When GdNi3 (R-3m) is measured, the saturation moment per atom is 1.655 μB (polycrystal, 2 K, SQUID hysteresis loops). According to DFT-r2SCAN, GdNi3 (R-3m) has a largest site-resolved magnetic moment of 7.14 μB, a net magnetization of 1.34 T and an absolute value of the spin polarization at E<sub>F</sub> of 37 %.

According to r2SCAN+U, high-pressure clinoenstatite (MgSiO3) (C2/c) has a particle elongation (Gibbs–Wulff construction) of 1.245, an equilibrium crystal shape (ECS) flatness of 1.2, a fraction of the Wulff shape covered by the predominant {hkl} family of 42 %, a mean specific surface energy of the Wulff polyhedron of 1.25 J/m2, a nanoparticle formation energy (size 5 nm) of -3.043 eV atom⁻¹ and a sphericity (Wulff construction) of 0.89.

According to DFT-r2SCAN, the (113) surface of Ho2TaPt9 (P4/mmm) has a r2SCAN-calculated energy of nondissociative adsorption of H<sub>2</sub>S of -0.83 eV.

According to DFT-r2SCAN, trigonal BaAl<sub>2</sub>Ti<sub>2</sub>O<sub>8</sub>(0001) (P-3) has a surface energy γ of 0.6 J/m2.

At the r2SCAN+rVV10 level, Y2InAl2 (Cmmm) shows a bulk modulus of 72 GPa.

According to DD-RSH-CAM with spin-orbit coupling, orthorhombic CdGaSbSe (Pca2<sub>1</sub>) has a theoretical bandgap energy of 1.2 eV.

According to DFT-r2SCAN, beta-SnB<sub>4</sub>O<sub>7</sub> has a high-frequency dielectric constant ε<sub>∞</sub> (r2SCAN) of 3.74.

According to DFT-PBEsol, rhombohedral Ti<sub>6</sub>Cr<sub>7</sub> (R-3m) has a shear modulus of 46 GPa and an E of 127 GPa.